DFT results

Calculations on BiSe3 (R3m) with PBE+D3(BJ) yield a volume of 25.3 A^3/atom. Calculations on BaSnO$_2$Te (P4/mmm) with MACE-MPA-0 (machine-learned potential) yield a volume of 23.7 A^3/atom. Calculations on InAl3Sb4 (Pm) (at 0.5 GPa) with PET-MAD-S 1.6 (machine-learned potential) yield a volume of 30.5 A^3/atom. In experiments on In (I4/mmm) at ambient pressure, the volume is 25.49 Å³/atom (diffraction). Calculations on In (I4/mmm) (at 4 GPa) with r2SCAN meta-GGA yield a volume of 24.3 A^3/atom.